BaCa3S4 (space group Cmmm), Imma order
functional: PBEsol
cell volume per atom: 24.9 Å³ per atom

InGa4Sb2As3 (space group Imm2, orthorhombic)
functional: PET-OMat-S (machine-learned potential)
cell volume per atom: 27.4 Å³ per atom

VNb2Cr2N5 (space group Imm2)
functional: PBEsol
cell volume per atom: 9.3 Å³ per atom

In2Ga2PSb3 (space group P3m1, trigonal)
functional: PBEsol
cell volume per atom: 29.3 Å³ per atom

2H-ScCuO2, +0.75% uniaxial deformation along [0001]
functional: MACE-MPA-0 (machine-learned potential)
cell volume per atom: 13.1 Å³ per atom
measured: unstrained ScCuO2 (P63/mmc): volume 12.77 Å³/atom (100 K, diffraction)

FeSi5 (space group I4/mcm, tetragonal), -1% equibiaxial strain in (001)
functional: HSE06
cell volume per atom: 12.6 Å³ per atom

GaAl2C (space group P63/mmc, hexagonal)
functional: vdW-DF-C09
cell volume per atom: 13.6 Å³ per atom

Cd3SbCl3 (space group Pm-3m, cubic)
functional: PET-OMat-S (machine-learned potential)
cell volume per atom: 27.3 Å³ per atom

CePtPO (space group P4/nmm, tetragonal)
functional: SevenNet-0 (machine-learned potential)
cell volume per atom: 16.8 Å³ per atom

Cu3Au-type Pt3Sn
functional: r²SCAN+SOC
cell volume per atom: 16.3 Å³ per atom
measured: volume 16.00 Å³/atom (diffraction)

CdAlF5 (space group Immm, orthorhombic)
functional: PBEsol
cell volume per atom: 13.2 Å³ per atom

bcc elemental tantalum, +1% equibiaxial strain in (111)
functional: PBEsol
cell volume per atom: 17.8 Å³ per atom
measured: unstrained Ta (Im-3m): volume 18.06 Å³/atom (diffraction)

HfZrAg (space group I4mm, tetragonal)
functional: PBEsol
cell volume per atom: 20.2 Å³ per atom

BaCuBiS3 (space group P21/m, monoclinic)
functional: r2SCAN
cell volume per atom: 25.3 Å³ per atom

NbTe4 (space group P4/mcc), +2.25% uniaxial strain along [001]
functional: PBEsol
cell volume per atom: 28.7 Å³ per atom
measured: unstrained NbTe4 (P4/mcc): volume 27.67 Å³/atom (diffraction)

RhSbS (space group Pmn21, orthorhombic), +0.75% uniaxial deformation along [100]
functional: PBEsol
cell volume per atom: 18.8 Å³ per atom